sX-LDA predicts that the (11-20) surface of SrAuP (strontium gold phosphide) (space group P63/mmc) (4.3 Å film) has a computed VBM–CBM gap of 1.1 eV. HSE12 predicts that a freestanding sheet of orthorhombic copper germanate (2 layers) (remark: not the ground state) has a computed VBM–CBM gap of 4.0 eV. When bulk CuGeO3 (orthorhombic chain germanate, Pmma) is measured, the band gap is 3.5 eV (optical absorption).